Simulation summary

| crystal | symmetry | system | method | remark | result | measured |
|---|---|---|---|---|---|---|
| hexagonal Bi3Zr2Lu3 | P63/mcm, hexagonal | - | HSE06 | - | theoretical band gap Eg 0.00 eV | - |
| (NH4)3CsSn4F12 | R3 | - | r2SCAN | - | average volume per atom 14.1 Å³ per atom | - |
| rhombohedral Be4Au3Cu | R3, rhombohedral | - | r2SCAN | - | density ρ 11.77 g/cm^3; formation energy with respect to competing phases 40 meV/atom; energy of cohesion 3.78 eV atom⁻¹; Fermi-level density of states 0.26 per eV per atom | - |
| orthorhombic AlW2B2 | Pmmn, orthorhombic | - | r2SCAN | - | net magnetization 0.00 μB/atom | - |
| Zn18Ga3Al20As19S20 | Cm | (010) surface | r2SCAN | may be polar | specific surface energy 0.65 J m⁻² | - |
| Mn2Ga2S5 | P-3m1 | - | HSE06 | - | theoretical band gap Eg 1.53 eV | band gap = 1.58 eV (powder, diffuse reflectance) |
| ErMgAu | P-62m | (0001) surface | r2SCAN | - | specific surface energy 1.17 J m⁻² | - |
| orthorhombic Pt2Si3 | Pnma, orthorhombic | - | r2SCAN | - | ΔHf -0.54 eV atom⁻¹ | - |
| triclinic MoSb2S | P-1, triclinic | (001) slab | r2SCAN | - | specific surface energy 0.35 J m⁻² | - |
| orthorhombic Cu2Ba3LiSe3F3 | Pmmn, orthorhombic | - | HSE06 | - | ΔHf -2.37 eV atom⁻¹ | - |
| trigonal TiMnN2 | P-3m1, trigonal | - | r2SCAN | - | net magnetization 0.00 μB/atom | - |
| quartz (SiO2) | P3121, trigonal | - | derived from the study of a defect (r2SCAN, against HSE06's band edges), and from the study of self-trapping (r2SCAN, with the carrier's self-interaction removed) | - | energy cost of replacing a hole with a proton -1.33 eV | - |